DFT-HSE06 gives GaO (Immm) (at 8 GPa) a computed band-gap energy of 3.61 eV.

DFT-HSE06 predicts that CsCl-type CoSi (Pm-3m) (-2.25% biaxial strain in the (001) plane, other dimensions held) has a computed band-gap energy of 0.00 eV.

DFT (LDA) gives hydrogen (H) (P63/mmc) (at a pressure of 4 GPa) a computed band-gap energy of 4.68 eV. As measured, H2 (solid, P63/mmc) has an optical gap of 10.9 eV (electronic excitation threshold at zero pressure).

DFT-HSE06 gives Ga5P4Sb (I-4) (cell parameters taken from In5P4Sb) a computed band-gap energy of 0.32 eV.

DFT-HSE06 gives ZrSi2C3 (Imm2) a computed band-gap energy of 1.11 eV.

DFT-HSE06 gives MgRhZn (Amm2) a computed band-gap energy of 0.00 eV.

DFT-PBEsol predicts that Mg2Cd2STe3 (Cm) (-3.6% biaxial strain in the (001) plane, other dimensions held) has a computed band-gap energy of 1.27 eV.

MN15-L gives MgTaN2 (I41/amd) a computed band-gap energy of 0.00 eV.

r2SCAN0 gives CsCl-type cesium iodide (at a pressure of 0.5 GPa) a computed band-gap energy of 6.00 eV. In experiments on CsI (Pm-3m) at ambient pressure, the band gap is 6.2 eV.

DFT-PBEsol predicts that TiSiC2 (P3m1) (at a pressure of 6 GPa) has a computed band-gap energy of 1.02 eV.

DFT-r2SCAN predicts that Ca2LaTaO6 (C2/m) has a computed band-gap energy of 3.94 eV.

DSH predicts that barium calcium tantalate (Ba3CaTa2O9) (P-3m1) (+3% shear, axes [1-100] and [11-20]) has a computed band-gap energy of 6.10 eV.

DFT-PBEsol gives InAl2As2P (P3m1) a computed band-gap energy of 0.89 eV.

HSEsol predicts that Cu2ZrTe3 (C2/m) (at a pressure of 2 GPa) (remark: doubtful) has a computed band-gap energy of 0.21 eV.

r2SCAN+rVV10 predicts that ZrWS2Te2 (P3m1) (cell parameters taken from TiWS2Te2) has a computed band-gap energy of 0.00 eV.

HSE12s gives TaIrRhIn (I-4m2) a computed band-gap energy of 0.00 eV.

DFT-PBEsol predicts that HfTi3Mo2Pt2 (I4mm) ((110) in-plane biaxial strain of +2.4%, no out-of-plane cell relaxation) has a computed band-gap energy of 0.00 eV.

DFT-HSE06 gives SrCa2S3 (P-3m1) a computed band-gap energy of 3.39 eV.

mTASK gives Cd3HgTe4 (R3m) (at a pressure of 0.5 GPa) a computed band-gap energy of 1.01 eV. In experiments on Cd0.75Hg0.25Te (alloy, F-43m), the optical gap is 1.03 eV (film, electrodeposited, annealed at 300 C, optical absorption).

DFT-HSE06 predicts that SrLaZr2O6 (I-42m) has a computed band-gap energy of 0.00 eV.

DFT-PBEsol gives Ni3Sn (I4/mmm) ((110) in-plane biaxial strain of -3%, no out-of-plane cell relaxation) a computed band-gap energy of 0.00 eV. Experiment gives unstrained Ni3Sn (P63/mmc) a band gap of 0 eV (metallic, no gap).

DFT-HSE06 predicts that Mg2RhAl3 (R-3m) has a computed band-gap energy of 0.00 eV.

TASK gives Cs2Al2P2S (C2/m) a computed band-gap energy of 3.01 eV.

HISS predicts that Ag4SiGeSe6 (Cm) has a computed band-gap energy of 0.64 eV.